1. AgCuSe (Cmcm), +5.4% shear strain between [001] and [100]: PBEsol computed bandgap 0.00 eV
2. beta-quartz SiO2, -1.6% biaxial strain in the (0001) plane: PET-MAD-S 1.6 (machine-learned potential) lowest optical-branch frequency at the BZ center (negative for an imaginary mode) -96.60 cm^-1
3. Cu3PS4 (Pm), +0.8% biaxial strain in the (001) plane: PET-OMAD-S (machine-learned potential) strain energy 1.059 meV/atom, half-trace of the in-plane stress tensor (compression negative) 1.150 GPa
4. bcc Li: PBE volume 20.2 Å³/atom; vs measured: volume 21.61 Å³/atom (293 K, diffraction)
5. CuV2Se4 (Fd-3m): LDA (remark: not the ground state) volume 18.6 Å³/atom
6. Ag4NBr (P-43m): PBEsol CBM effective mass 0.24 m_e
7. Hf2Ti2VN5 (R3m): SevenNet-0 (machine-learned potential) G_VRH 84.05 GPa, Young's modulus E in the Hill approximation 227.3 GPa, C11 352.6 GPa, C12 188.5 GPa, C13 218.9 GPa, C33 354.4 GPa
8. RhCo2Ni (P4/mmm): PET-OMat-S (machine-learned potential) G_VRH 98.41 GPa, Young's modulus E in the Hill approximation 233.1 GPa, C11 294.4 GPa, C12 12.83 GPa, C13 80.95 GPa, C33 177.0 GPa
9. CuCoPtNi (Pmmm), +0.75% biaxial strain in the (100) plane: LDA volume 11.6 Å³/atom
10. ordered Mg0.5Zn0.5O (Pmn2_1): r²SCAN (remark: doubtful: it includes the strain energy of another functional's geometry) formation enthalpy -2.30 eV/atom
11. Sc2PBr2Cl (Pmmm), -2% biaxial strain in the (010) plane: PET-OMat-S (machine-learned potential) volume 24.0 Å³/atom
12. Sc2ZnPb (P4/mmm): PET-OMat-S (machine-learned potential) bulk modulus B_0 66 GPa
13. Al3As2Sb (I-4m2), -2% biaxial strain in the (001) plane: PBEsol (remark: doubtful) average high-frequency dielectric constant 10.80, direction-averaged n(0) 3.286
14. HfTi5N6 (C2/m), -0.8% uniaxial strain along [100]: PBEsol lattice constant a 9.458 angstrom, lattice parameter b 4.273 angstrom, lattice constant c 6.048 angstrom, crystallographic density D_x 7.184 g cm⁻³, mean nearest-neighbour (NN) spacing 2.087 angstrom, shortest N nearest-neighbour distance 2.062 angstrom
15. wurtzite GaAs, -3% biaxial strain in the (0001) plane: MS2 volume 21.9 Å³/atom; vs measured: unstrained GaAs (F-43m): volume 22.59 Å³/atom (diffraction)
16. CdCl2, sheet: LDA electron affinity 4.02 eV
17. MoN (P6_3/mmc), +3% biaxial strain in the (0001) plane: LDA computed bandgap 0.00 eV; vs measured: unstrained MoN (hexagonal, ordered, P63mc): band gap 0 eV (a metal, no gap)
18. Ba2SnO4 (I4/mmm): r²SCAN (remark: doubtful: it includes the strain energy of another functional's geometry) formation enthalpy -2.58 eV/atom
19. AlPO4 (P6_3mc), +2.4% biaxial strain in the (0001) plane: PBE+D3(BJ) CBM effective mass 0.58 m_e
20. cubic SrTiO3 (Pm-3m): rigid-ion Morse (force field) bulk modulus B_0 169 GPa; vs measured: bulk modulus 179 GPa
21. ordered MoS0.25Se1.75 (Pm): PBE0@PBE computed bandgap 2.00 eV
22. Hf3Mo2N5 (Immm): PBE density of states N(E) averaged over approximately E_F ± 0.2 eV 0.432 states/eV per atom
23. VCo2NiSi2 (Pmc2_1): LDA magnetic moment per atom 0.31 Bohr magnetons per atom
24. Si3CGe2 (Imm2), +4.5% biaxial strain in the (001) plane: PBEsol lattice constant a 3.761 angstrom, lattice parameter b 11.43 angstrom, lattice constant c 4.962 angstrom, crystallographic density D_x 3.760 g cm⁻³, mean nearest-neighbour (NN) spacing 2.106 angstrom, shortest C nearest-neighbour distance 1.920 angstrom
25. Ag6InSn (Pmm2): r²SCAN formation enthalpy 0.08 eV/atom
26. Cd6SSe5 (P3m1): PBE+D3(BJ) computed direct gap E_g,dir 0.646 eV
27. HfMo2N3 (C2/m), -1.6% uniaxial strain along [010]: PBE volume 10.6 Å³/atom
28. ScAlSi2O7 (C2): PBE CBM effective mass 1.81 m_e
29. A15 Cr3Si, -1% biaxial strain in the (110) plane: r²SCAN volume 11.0 Å³/atom; vs measured: unstrained Cr3Si (Pm-3n): volume 11.81 Å³/atom (diffraction)
30. SrFe2As2 (I4/mmm): PBEsol density of states N(E) averaged over approximately E_F ± 0.2 eV 0.577 states/eV per atom
31. ordered Mg0.25Zn0.75O (P3m1): PBE directionally averaged hole effective mass (harmonic mean) 0.627 m_e
32. SrPbTi2O6 (Pmm2): MACE-MPA-0 (machine-learned potential) G_VRH 37.23 GPa, Young's modulus E in the Hill approximation 91.49 GPa, ν (Hill average) 0.229, longitudinal sound velocity v_l (polycrystalline) 4.292 km s⁻¹, polycrystalline shear wave velocity 2.545 km s⁻¹, θ_D^el 347.7 K